Simulation summary

Crystal; Space group; Case; Functional; Remark; Result; lab value
cubic BaZrO3; -; -; DFT-PBE; -; "unit-cell edge length a 4.236 Å; D_calc 6.042 g/cm^3; mean nearest-neighbour (NN) spacing 2.293 Å; shortest center-to-vertex distance in the Zr coordination polyhedron 2.118 Å; maximum first-shell Zr–neighbour separation r_max 2.118 Å"; a = 4.193 Å (cubic perovskite), density 6.26 g/cm³ (pycnometry)
HgZnSTe; P3m1; -0.75% biaxial strain parallel to (0001); DFT-PBEsol; -; "strain energy 1.130 meV atom⁻¹; average in-plane stress (tensile positive) -0.758 GPa"; -
NbCl5; P21/c; -; PBE+D3(BJ); without LO-TO splitting; highest phonon wavenumber at q = 0 (without LO–TO splitting) 436 cm^-1; -
Hf4NbN5; I4/mmm; -1.2% biaxial strain in the (100) plane; DFT-PBE; -; volume per atom 11.3 Å^3/atom; -
zinc blende SnGe; -; under an applied pressure of 4 GPa; MACE-MPA-0 (machine-learned potential); without LO-TO splitting; highest phonon wavenumber at q = 0 (without LO–TO splitting) 223 cm^-1; -
CoI2; P4/mmm; -; DFT (LDA); not the ground state; magnetic moment 0.75 μB/atom; -
Na4Ti3NiO8; R-3m; -; PBE+U; -; formation energy -2.59 eV per atom; -
Hf2TaC3; C2/m; -; MACE-MPA-0 (machine-learned potential); -; ΔE relative to the C2/m ordered structure (50% unlike pairs) -3.959 meV atom⁻¹; -
InAlP2; P-4m2; -1% uniaxial deformation along [001]; GW (G0W0@PBE); -; calculated minimum direct band gap 2.416 eV; In0.5Al0.5P (zincblende random alloy, F-43m): smallest direct gap 2.6 eV (film, low-temperature optical absorption)
NaMgGa8; C2/m; -; DFT-PBEsol; doubtful; unit-cell edge length a 11.93 Å; -
GaAl3PAs3; R3m; -1% biaxial strain parallel to (0001); DFT-PBE; -; effective mass of electrons 0.34 m₀; -
W2TaSi6; Fmmm; -; SevenNet-0 (machine-learned potential); -; frequency of the lowest Γ-point optical mode (negative values denote imaginary frequencies) 77.60 cm^-1; -
4H-SiC; -; +1.2% biaxial strain parallel to (0001); DFT-PBE; -; static dielectric constant κ 10.6; unstrained SiC (4H, P63mc): static permittivity 9.7 (300 K)
NbMoS4; P-6m2; -; r2SCAN+D3(BJ)-ATM; without LO-TO splitting; highest phonon wavenumber at q = 0 (without LO–TO splitting) 452 cm^-1; -
Hf2CN; C2; -; DFT-PBE; -; "unit-cell edge length a 5.634 Å; cell parameter along the b axis 9.759 Å; unit cell dimension c 5.634 Å; D_calc 13.07 g/cm^3; mean nearest-neighbour (NN) spacing 2.286 Å; β (conventional cell) 109.5 °"; -
MgSiO3; R3c; -2.4% biaxial strain in the (0001) plane; DFT-r2SCAN; -; effective mass of electrons 0.45 m₀; -